1. intermetallic WNi₆Al (P4/mmm): DFT (r2SCAN) V/N 11.4 Å^3/atom
2. K₄U₅O₂₁Te₂ (P1̄): strained cells' levels (r2SCAN, without spin-orbit coupling) electron DP constant 0.5 eV
3. Ge2Te3 (P-1): r2SCAN+rVV10 shear modulus μ 7 GPa, E-modulus 17 GPa
4. GdCo3Si2 (Imma): DFT (r2SCAN) V/N 13.4 Å^3/atom
5. intermetallic HfTiIr₆ (P4/mmm), (112) facet: DFT (r2SCAN) work function φ 4.93 eV
6. spinel ZnGa2O4 (Fd-3m): DFT (r2SCAN) LTC in the direction of easiest heat flow at 300 K from the phonon Boltzmann equation at the r2SCAN level 23.68 W m⁻¹ K⁻¹
7. CoLiPO₄ (Cc): r2SCAN+U (remark: without LO-TO splitting) highest phonon wavenumber at q = 0 (without LO–TO splitting) 1089 cm^-1
8. indium selenide In₆Se₇ (P2₁/m): hybrid DFT (HSE06) calculated band gap 0.50 eV; vs lab value: band gap 0.77 eV (20 K, microtransmittance)
9. bismuth telluride Bi₁₀Te₃ (R3̄m), temperature: 300: Boltzmann equation in PET-MAD, on a structure that the potential relaxed and DFT didn't (remark: without scattering by electrons; metallic, and in good metals electrons carry most of the heat; the lattice part leaves out scattering by electrons, so may be too high) MLIP-BTE ⟨κ_lat⟩ at 300 K 1.19 W m⁻¹ K⁻¹, MLIP-BTE lattice thermal conductivity κ_L in the best-conducting direction at 300 K 1.65 W m⁻¹ K⁻¹, average isotopically pure lattice thermal conductivity at 300 K (BTE, machine-learning potential) 1.19 W m⁻¹ K⁻¹
10. tantalum germanide Ta₂Ge (Pnma): DFT (r2SCAN) total magnetic moment per atom 0.00 μ_B/atom
11. Sn₃MgLa₂Sr₂O₁₂ (P1), (110) facet: DFT (r2SCAN) surface energy per unit area 1.38 J/m²
12. intermetallic In₃Sn (C2/m): r2SCAN, from the Fermi surface average plasma frequency 9.20 eV